{"formula": "NaCuO", "sg": "#139", "case": "biaxially strained by -1.5% in the (100) plane", "xc": "DFT-PBE", "hole mass (harmonic mean over directions) [m_e]": 3.637, "energy relative to the unstrained cell [meV/atom]": 1.974, "mean in-plane stress, positive in tension [GPa]": -1.224}
{"formula": "InBN2", "sg": "#187", "xc": "DFT (LDA)", "lowest optical phonon at the zone centre (negative if imaginary) [cm⁻¹]": -298.3}
{"formula": "zinc-blende GaSb", "xc": "DFT (LDA)", "shear modulus (Hill average) [GPa]": 34.55, "Young's modulus (Hill average) [GPa]": 85.90, "elastic constant C11 [GPa]": 88.44, "elastic constant C12 [GPa]": 39.42, "elastic constant C44 [GPa]": 43.48, "Poisson's ratio (Hill average)": 0.243, "lab value": "shear modulus = 34.2 GPa (isotropic average of measured elastic constants), Young's modulus = 76 GPa (cubic, 298 K), C11 = 88.4 GPa (cubic, single crystal), C12 = 40.33 GPa (298 K, ultrasonic wave velocities), C44 = 43.3 GPa (single crystal, 298 K, adiabatic), Poisson's ratio = 0.31 (zincblende)"}
{"formula": "Sr2SnO4", "sg": "#139", "case": "in the unit cell of Sr2TiO4", "xc": "rigid-ion Morse (force field)", "remark": "without LO-TO splitting", "highest zone-center phonon frequency [cm-1]": 917}